DFT results

Calculations on hexagonal Mo$_{3}$CrN$_{4}$ (P$\bar{6}$m2) with PET-OMat-S (machine-learned potential) yield an arithmetic mean of the Voigt and Reuss shear moduli of 188.6 GPa, an aggregate Young's modulus Y (VRH) of 473.2 GPa, a C$_{11}$ of 527.9 GPa, a C$_{12}$ of 196.7 GPa, a C$_{13}$ of 180.6 GPa and a C$_{33}$ of 744.9 GPa.
Calculations on the (11$\bar{2}$0) facet of rhombohedral ordered Cd$_{0.5}$Hg$_{0.5}$S$_{0.5}$Se$_{0.5}$ (R3m) (4.2 Å film) with DFT-PBEsol yield a specific surface energy of 0.24 J/m2.
Calculations on a neutral Nb-on-P antisite in NbAsP (C2/m) (36-atom cell) with DFT-PBEsol yield a near-Fermi-level density of states (DOS, window half-width ≈ 0.4 eV) of 0.241 states/eV per atom.
With HSEsol, we obtain for the (10-10) surface of YAl2N3 (P-3m1) (13.4 Å film) an electron affinity of 1.71 eV.
Experiment gives GaAlO3 (alloy, R-3c) a band gap of 6.45 eV (film, XPS energy-loss onset). With HSE06@PBE, we obtain for GaAlO3 (R3c) a theoretical smallest direct gap of 5.383 eV.
Calculations on the (100) facet of orthorhombic ordered In$_{0.5}$Ga$_{0.5}$S$_{0.5}$Te$_{0.5}$ (Pmn2$_{1}$) (8.2 Å film) with DFT (LDA) yield a theoretical smallest direct gap of 0.641 eV.
As measured, undoped SiC (4H, P63mc) has a band gap of 3.3 eV (approximate). With DFT-PBEsol, we obtain for neutral Si$_\text{C}$ (site 1 of 2) in 4H-SiC (P6$_{3}$mc) (32-atom cell) a theoretical max. energy gap near E$_{F}$ of 0.402 eV and a theoretical energy of the lowest unoccupied state relative to the highest occupied state of 0.402 eV.
With DFT-PBE, we obtain for a 2D sheet of orthorhombic MoReS$_{4}$ (Pmmn) (1 layer) (remark: doubtful: it includes the strain energy of another functional's geometry) an enthalpy of formation of -0.59 eV per atom.
With DFT-PBEsol, we obtain for neutral P$_\text{As}$ (site 4 of 4) in monoclinic ordered Ga$_{0.8}$Al$_{0.2}$P$_{0.2}$As$_{0.8}$ (Cm) (30-atom cell) a mean outward displacement of first-shell atoms from the defect site of -0.066 angstrom and a largest displacement magnitude among host-lattice atoms of 0.067 angstrom.
With DFT-PBEsol, we obtain for tetragonal MnFeNi$_{2}$Pt$_{4}$ (I4/mmm) a mass density of 15.76 g/cm3, a mean distance to the closest neighbouring atom of 2.641 angstrom, a lattice parameter a of 5.392 angstrom, a c of 7.310 angstrom, an average distance between Ni and its 12 nearest neighbours of 2.659 angstrom and an average distance between Pt and its 12 nearest neighbours of 2.659 angstrom.
With DFT-r2SCAN, we obtain for neutral La$_\text{i}$ in Chevrel-phase LaMo$_{6}$S$_{8}$ (30-atom cell) (remark: doubtful: the average over energy may be far from the value at the Fermi level itself, and can even change the other way) a near-Fermi-level density of states (DOS, window half-width ≈ 0.4 eV) of 0.141 states/eV per atom.
Calculations on the (11-20) surface of CdAl2HfO6 (P-3m1) (3.4 Å film) with DFT-PBE yield a mean distance to the closest neighbouring atom of 1.872 angstrom, a slab thickness d between the centres of the outermost atoms of 2.399 angstrom and a smallest interatomic separation of 1.737 angstrom.
With DFT-PBE, we obtain for the (010) facet of monoclinic Pb$_{2}$SnS$_{3}$ (P2$_{1}$/m) (4.2 Å film) an IP of 4.78 eV.
Calculations on a 2D sheet of ordered Sn$_{0.5}$Ge$_{0.5}$Se$_{1.25}$S$_{0.75}$ with PET-OMat-S (machine-learned potential) yield a mixing energy relative to isostructural SnGeSe$_{4}$ and SnGeS$_{4}$ sheets of 0.789 meV per atom.
Calculations on the (11$\bar{2}$0) facet of hexagonal FeCo$_{2}$ (P$\bar{6}$m2) (7.3 Å film) with EAM (force field) yield a specific surface energy of 2.11 J/m2.
Calculations on neutral Vac$_\text{N}$ (site 2 of 3) in rhombohedral ordered Sc$_{0.8}$In$_{0.2}$N (R$\bar{3}$m) (30-atom cell, from the pure elements) with DFT-PBEsol (remark: doubtful) yield an E$_{f}$ of 1.95 eV.